DFT results

| crystal | symmetry | case | theory | cell volume per atom [Å³ per atom] | experiment |
|---|---|---|---|---|---|
| rhombohedral AlLa₂O₆Sc | #148 | uniaxial strain ε = +1% along [11̄00] | PET-OMat-S (machine-learned potential) | 12.4 | - |
| trigonal ordered In₀.₅Al₀.₅N | #156 | P3m1 atomic arrangement with 50% mixed pairs | DFT (PBE) | 13.3 | - |
| InAg3O2 | Pmma | - | revPBE | 20.6 | - |
| cubic BaLaNaO₆Te | #216 | - | DFT (r2SCAN) | 13.7 | - |
| tetragonal Co₃Pd₃Pt₂ | #99 | - | DFT (PBEsol) | 13.3 | - |
| fcc iridium | #225 | - | DFT (PBEsol) | 14.1 | volume = 14.15 Å³/atom (diffraction) |
| Zr6AlSb | C2/m | +2% biaxial strain in the (001) plane | SevenNet-l3i5 (machine-learned potential) | 22.2 | - |
| beta-tungsten monoboride | - | - | DFT (r2SCAN) | 10.4 | WB (I41/amd): volume = 10.27 Å³/atom (diffraction) |
| PbSi3C2Ge2 | P3m1 | - | rev-vdW-DF2 | 16.6 | - |
| hexagonal BGaNP | #187 | - | PBE+D3 | 15.6 | - |
| monoclinic PtS₄Sn | #12 | biaxial ε_∥ = -2%, (100) plane | DFT (LDA) | 19.5 | - |
| fcc platinum | - | - | MEAM (force field) | 15.0 | volume = 15.08 Å³/atom (diffraction) |
| trigonal C₂CrMo | #164 | - | DFT (r2SCAN) | 9.5 | - |
| rhombohedral HgSSeZn | #160 | - | DFT (r2SCAN) | 24.2 | - |
| monoclinic PbSe₂Te₂Zn₃ | #8 | biaxial ε_∥ = +1.2%, (010) plane | DFT (PBEsol) | 28.1 | - |
| monoclinic CdO₆Sn₅ | #8 | at 10 GPa | DFT (LDA) | 14.2 | - |
| β-indium(II) selenide | - | - | MACE-MPA-0+D3(BJ) (machine-learned potential) | 30.4 | - |
| cubic AlCl₆Cs₂Na | #225 | - | DFT (PBE) | 28.4 | - |
| monoclinic C₃GeSi₃Sn | #5 | biaxial ε_∥ = +3%, (001) plane | PET-OMAD-S (machine-learned potential) | 14.3 | - |
| spinel cobalt(II,III) sulfide | - | biaxial ε_∥ = +0.5%, (001) plane | DFT (PBE) | 14.5 | unstrained Co3S4 (Fd-3m): volume = 14.91 Å³/atom (diffraction) |
| rock-salt muriate of potash | #225 | - | DFT (r2SCAN) | 31.0 | volume = 31.15 Å³/atom (diffraction) |
| B2 nickel monoaluminide | - | at 3 GPa | DFT (r2SCAN) | 11.5 | NiAl (Pm-3m) at ambient pressure: volume = 11.96 Å³/atom (diffraction) |
| Nb2Si | P-3m1 | - | DFT (PBEsol) | 17.2 | - |
| zinc-blende BP | F-43m | -3% uniaxial strain along [110] | DFT (r2SCAN) | 11.4 | unstrained BP (F-43m): volume = 11.77 Å³/atom (diffraction) |